Simulation summary

formula; symmetry; case; lab value; method; remark; result
hexagonal Ru2P2Se; P63/mmc, #194; -; -; the learned potential PET-MAD, at its own relaxed structure and not DFT's; -; "V0 (MLIP-relaxed structure) 16.01 Å³ per atom; ML-potential energy of formation for structures optimised with the same potential -0.418 eV atom⁻¹; MLIP energy above competing phases (MLIP-relaxed structures) 235 meV per atom"
rhombohedral In33As28S7; R3, #146; -; -; r2SCAN+rVV10; -; magnetization M 0.00 μB/atom
tetragonal Pd2VO6; P42/mnm, #136; -; -; r²SCAN; -; formation enthalpy -1.21 eV atom⁻¹
orthorhombic TeF4; P212121, #19; -; -; r2SCAN+rVV10; -; magnetization M 0.00 μB/atom
ZrS2; P21/m; no spin; "ZrS2 (P-3m1): cohesive energy = 5.98 eV per atom (heats of formation); ZrS2 (hexagonal, P-3m1): density = 3.82 g/cm³ (298 K)"; r2SCAN+rVV10; -; "ρ 4.24 g/cm3; cohesive energy per atom 5.83 eV atom⁻¹"
hexagonal SrVO3F; P-62m, #189; -; -; r²SCAN; -; "ρ 3.73 g/cm3; cohesive energy per atom 5.77 eV atom⁻¹"
tetragonal NiMoO4; I41md, #109; -; NiMoO4 (C2/m): ordered moment = 1.62 μB (for Ni, 1.5 K, neutron powder diffraction); r2SCAN+U; -; "maximum local magnetic moment 1.67 Bohr magnetons; magnetization 0.36 T; energy change from FM to the most stable non-FM ordering 1 meV per magnetic atom"
KSnNb2N5; Pnma; no spin; -; r²SCAN; -; "ρ 4.80 g/cm3; cohesive energy per atom 5.24 eV atom⁻¹"
PdNbO4; C2/c; -; -; r²SCAN; -; formation enthalpy -1.84 eV atom⁻¹
orthorhombic NdMnN2; Pmmn, #59; -; -; r²SCAN; 4f moments left out; magnetization M 0.00 μB/atom
Pt4CuSb3; R-3m; no spin; -; r2SCAN+rVV10; -; formation enthalpy -0.34 eV atom⁻¹
monoclinic Y2Cr2S5; P21/m, #11; -; -; r2SCAN+rVV10; -; formation enthalpy -1.66 eV atom⁻¹
BeP2O6; I-42d; -; BeP2O6 (P21/c): volume = 11.51 Å³/atom (diffraction); r²SCAN; -; volume per atom 12.2 Å³ per atom
orthorhombic Ag5BiSeS3; Cmc21, #36; -; -; r2SCAN+rVV10; -; formation enthalpy -0.18 eV atom⁻¹
orthorhombic MgNiFeSnSe4; Pmmn, #59; -; -; r2SCAN+rVV10; -; volume per atom 21.6 Å³ per atom
orthorhombic RuSiO4; Pmma, #51; -; -; r²SCAN; -; "maximum local magnetic moment 0.67 Bohr magnetons; magnetization 0.00 T; energy change from FM to the most stable non-FM ordering -97 meV per magnetic atom"
CaLaMgTaO6; Pc; -; -; r²SCAN; -; volume per atom 12.3 Å³ per atom
LiZnScN2; P3m1; -; -; diffusion Monte Carlo on cohesion (with LDA's fixed nodes, against r2SCAN); -; ΔE_coh (DMC − DFT) -0.14 eV atom⁻¹
MnCu2; Pmma; -; -; r²SCAN; -; "G 51 GPa; Young's modulus E 136 GPa"
Nb6Sb2H; P-4m2; -; -; r²SCAN; -; volume per atom 16.7 Å³ per atom
triclinic ScIrS3; P-1, #2; -; -; r2SCAN+rVV10; -; volume per atom 19.1 Å³ per atom
monoclinic Zn2P2S6; C2/m, #12; -; -; r2SCAN+rVV10; -; formation enthalpy -0.53 eV atom⁻¹
triclinic Mn3O5; P-1, #2; -; -; r2SCAN+U; -; calculated E_gap 0.00 eV
rhombohedral Si3B2N6; R-3c, #167; -; -; r²SCAN; -; volume per atom 9.3 Å³ per atom
tetragonal TiVN2; I41/amd, #141; -; -; r²SCAN; -; magnetization M 0.00 μB/atom
beta-W-type Nb3In (221); -; -; -; r²SCAN; -; E_vac − EF 3.94 eV
orthorhombic Sr3IrO5; Pnnm, #58; -; -; r²SCAN; -; magnetization M 0.00 μB/atom
orthorhombic ZrSnGe; Cmcm, #63; -; -; r²SCAN; -; volume per atom 21.7 Å³ per atom
cubic WRu3B; Pm-3m, #221; -; -; r²SCAN; -; calculated E_gap 0.00 eV
orthorhombic BaYAuSe3; Cmcm, #63; -; -; an optimally tuned hybrid (PBE-based); -; "tuned fraction of short-range exact exchange 33.6 %; spread of the Wannier function used for tuning 2.70 Å²"
trigonal KTlBiF6 (11-20); P31c, #159; -; -; r²SCAN; -; E_surf 0.33 J/m2
GaSn3Sb; C2/m; (310) surface; -; r2SCAN+rVV10; -; E_surf 0.74 J/m2